Simulation summary

Crystal, Space group, Case, experiment, Theory, Remark, Result
Fe3Au, Pm-3m, -, -, MACE-MPA-0 (machine-learned potential), -, lowest optical-branch frequency at the BZ center (negative for an imaginary mode) 109.7 cm-1
Li2Au3F6, C2/m, -, -, optB88-vdW, doubtful: it relaxed to a cell whose proportions differ from the given one's by over 8%, E_form -1.53 eV/atom
Ti2PtNiSi4, Pm, (010) plane strained biaxially by +1%, -, DFT (PBE), -, longest Si bond length in the first coordination shell 2.909 angstrom; lattice strain perpendicular to the (010) planes -1.679 %
PtTe, R-3m, -, -, DFT (r2SCAN), -, D(E) averaged from about 0.2 eV below to about 0.2 eV above EF 0.461 states/eV per atom; mean magnitude of the group velocity on the Fermi surface 8.073 10⁵ m/s
GeBi2S4, R-3m, -, -, rev-vdW-DF2, -, atomic volume 23.3 Å^3/atom
ZnRh2O4 spinel, -, (001) plane strained biaxially by -2%, unstrained ZnRh2O4 (Fd-3m): volume 11.12 Å³/atom (diffraction), DFT (PBE), -, atomic volume 11.2 Å^3/atom
RbAgI2, P-3m1, -, -, WC, -, atomic volume 36.1 Å^3/atom
Li2BiVO6, R3, -, -, DFT (PBE), doubtful: it includes the strain energy of another functional's geometry, E_form -1.68 eV/atom